Calculated properties

Q: What does GFN1-xTB (tight binding) give for Ga<sub>2</sub>Al<sub>2</sub>BP<sub>5</sub> (#160) (ε_[11-20] = -1.5%, uniaxial)?
A: The volume is 19.9 Å³/atom.

Task: estimate the GGA-PBE result for LiInBiCl (#187).
Answer: volume 34.2 Å³/atom

Task: estimate the SevenNet-l3i5 (machine-learned potential) result for Sr2HfSnO6 (I4/m).
Answer: volume 13.8 Å³/atom

Q: What does SevenNet-l3i5+D3(BJ) (machine-learned potential) give for SiC3O8 (C2)?
A: The volume is 8.9 Å³/atom.

Task: estimate the r²SCAN result for PdAu (R-3m) (+2.4% biaxial strain in the (0001) plane).
Answer: volume 16.6 Å³/atom

Q: What does rigid-ion Morse (force field) give for rutile GeO<sub>2</sub> ((001) plane strained biaxially by +1%)?
A: The volume is 9.5 Å³/atom.
In experiments on unstrained GeO2 (P42/mnm), the volume is 9.20 Å³/atom (diffraction).

Task: estimate the GGA-PBE result for Ta<sub>5</sub>NbN<sub>6</sub> (#44) ((001) plane strained biaxially by -0.8%).
Answer: volume 11.4 Å³/atom

Task: estimate the MACE-MPA-0 (machine-learned potential) result for MoTiCN (#6).
Answer: volume 9.9 Å³/atom

Q: What does GGA-PBE give for WNi<sub>2</sub>Al (#225) (under 4 GPa)?
A: The volume is 12.7 Å³/atom.

Task: estimate the LAK result for Cs2AgSbBr6 double perovskite (Fm-3m).
Answer: volume 36.7 Å³/atom

Task: estimate the GFN1-xTB (tight binding) result for 4H-SiC ((0001) plane strained biaxially by -0.75%).
Answer: volume 11.2 Å³/atom
Experimentally, unstrained SiC (24-layer polytype, R3m) has a volume of 10.37 Å³/atom (diffraction).

Task: estimate the GGA-PBEsol result for CsCl-type RhAl (under 5 GPa).
Answer: volume 12.8 Å³/atom

Task: estimate the MACE-MPA-0 (machine-learned potential) result for ordered CoGe<sub>0.25</sub>Si<sub>0.75</sub> (#146) ((0001) plane strained biaxially by -0.5%).
Answer: volume 11.1 Å³/atom

Task: estimate the GGA-PBEsol result for NbTaW2Mo4 (R-3m).
Answer: volume 15.9 Å³/atom

Q: What does GGA-PBEsol give for ordered Si<sub>2.5</sub>Ge<sub>0.5</sub>C<sub>2</sub> (#156) (under 16 GPa) (remark: doubtful: the cell's symmetry or starting geometry may have kept it from a lower structure)?
A: The volume is 10.9 Å³/atom.

Task: estimate the GGA-PBE result for HfSiGe<sub>2</sub> (#115).
Answer: volume 25.4 Å³/atom